Computed values

At the HSE06 level, the barium yttrium sulfide BaY2S4 (Pnma) shows a theoretical least direct gap of 2.65 eV and a theoretical band gap with spin-orbit coupling of 2.64 eV.

According to HSE06, Pb2CaTeO6 (P21/c) has a theoretical least direct gap of 4.35 eV, a theoretical band gap with spin-orbit coupling of 4.00 eV and a theoretical least direct gap with spin-orbit coupling of 4.00 eV.

Measurements on BaIn2Se4 (Fddd) find a band gap of 2.62 eV (single crystal, 11 K, optical energy gap). At the r²SCAN+rVV10 level, BaIn2Se4 (Fddd) shows a theoretical least direct gap of 2.22 eV.

At the GW (G0W0@r²SCAN) level, Cd4TeSe2S (I-42m) shows a theoretical least direct gap of 1.77 eV, a quasiparticle weight at valence top of 0.77, a quasiparticle weight at conduction bottom of 0.80, a theoretical band gap with spin-orbit coupling of 1.65 eV and a theoretical least direct gap with spin-orbit coupling of 1.65 eV.

According to HSE06, UNBr (P4/nmm) has a theoretical least direct gap of 1.80 eV.

According to HSE06, ZrCs2Ge2O7 (C2/c) has a theoretical least direct gap of 5.81 eV and a theoretical band gap with spin-orbit coupling of 5.81 eV.

According to HSE06, CsRuH2Cl8 (C2/m) has a theoretical least direct gap of 1.72 eV.

According to HSE06, pyrochlore V2Y2O7 has a theoretical least direct gap of 2.28 eV.

According to HSE06, Rb2NaAlO3 (C2/m) has a theoretical least direct gap of 4.30 eV and a theoretical band gap with spin-orbit coupling of 4.27 eV.

According to r2SCAN, USrO2N (I4/mcm) has a theoretical least direct gap of 1.40 eV and a theoretical band gap with spin-orbit coupling of 1.04 eV.

At the HSE06 level, AgPtH2Cl8 (C2/m) shows a theoretical least direct gap of 1.23 eV and a theoretical band gap with spin-orbit coupling of 1.13 eV.

At the HSE06 level, CsGa3 (I-4m2) shows a theoretical least direct gap of 0.72 eV and a theoretical band gap with spin-orbit coupling of 0.45 eV.

According to HSE06, Cs3Tm2BiTe6 (C2/m) (remark: 4f levels left out) has a theoretical least direct gap of 2.90 eV.

At the HSE06 level, C13H13BrN2O2 (P21) shows a theoretical least direct gap of 4.81 eV and a theoretical band gap with spin-orbit coupling of 4.68 eV.

At the HSE06 level, the lithium manganese indium bromide LiMnIn2Br5 (Cmc21) shows a theoretical least direct gap of 2.69 eV.

Experimentally, VYO4 (I41/amd) has a band gap of 3.7 eV (phosphor host, Eu activated) and a band gap of 3.5 eV (host of activated phosphor). At the HSE06 level, zircon-type VYO4 shows a theoretical least direct gap of 4.49 eV and a theoretical band gap with spin-orbit coupling of 4.49 eV.

According to HSE06, K2BrCl8 (P-1) has a theoretical least direct gap of 0.93 eV.

According to HSE06, KUO5C (P63/mmc) has a theoretical least direct gap of 3.36 eV.

At the HSE06 level, LaHICl (P63mc) shows a theoretical least direct gap of 4.59 eV, a theoretical band gap with spin-orbit coupling of 4.24 eV and a theoretical least direct gap with spin-orbit coupling of 4.29 eV.

At the HSE06 level, the yttrium tungsten oxide Y2WO6 (P42/mnm) shows a theoretical least direct gap of 4.11 eV, a theoretical band gap with spin-orbit coupling of 4.05 eV and a theoretical least direct gap with spin-orbit coupling of 4.05 eV.

At the r2SCAN level, PdK2S8O26 (P-1) shows a theoretical least direct gap of 2.07 eV.

At the HSE06 level, the vanadium tungsten oxide V5W3O20 (P1) shows a theoretical least direct gap of 1.95 eV and a theoretical band gap with spin-orbit coupling of 1.76 eV.

Measurements on InAgGeSe4 (tetragonal) find a band gap of 1.58 eV. At the HSE06 level, InAgGeSe4 (I-4) shows a theoretical least direct gap of 1.88 eV and a theoretical band gap with spin-orbit coupling of 1.80 eV.

According to HSE06, ZnCr2Se4O12 (Pc) has a theoretical least direct gap of 4.03 eV.

Measurements on Hg2Nb2O7 (Fd-3m) find a band gap of 1.8 eV (n-type electrode). According to HSE06, the mercury niobium oxide Hg2Nb2O7 (Fd-3m) has a theoretical least direct gap of 2.63 eV, a theoretical band gap with spin-orbit coupling of 1.97 eV and a theoretical least direct gap with spin-orbit coupling of 2.59 eV.

According to HSE06, Sr5N2Se2 (C2/m) has a theoretical least direct gap of 1.74 eV and a theoretical band gap with spin-orbit coupling of 1.55 eV.

At the GW (G0W0@r²SCAN) level, the lithium yttrium molybdenum oxide LiYMo2O8 (P-1) shows a theoretical least direct gap of 5.53 eV, a quasiparticle weight at valence top of 0.75, a quasiparticle weight at conduction bottom of 0.78, a theoretical band gap with spin-orbit coupling of 5.48 eV and a theoretical least direct gap with spin-orbit coupling of 5.53 eV.

According to HSE06, C11H6AgNO4 (P-1) has a theoretical least direct gap of 3.46 eV and a theoretical band gap with spin-orbit coupling of 3.37 eV.

At the HSE06 level, AlFe2YSr2O7 (Ima2) shows a theoretical least direct gap of 2.47 eV.

According to HSE06, Na2Mn2(C2O4)3·2H2O (P21/c) has a theoretical least direct gap of 4.06 eV.

At the HSE06 level, the lithium copper zirconium sulfide Li2Cu2ZrS4 (C2/m) shows a theoretical least direct gap of 0.96 eV and a theoretical band gap with spin-orbit coupling of 0.96 eV.

At the r²SCAN+U level, the barium nickel cobalt fluoride BaNiCo2F8 (P-1) shows a theoretical least direct gap of 3.90 eV.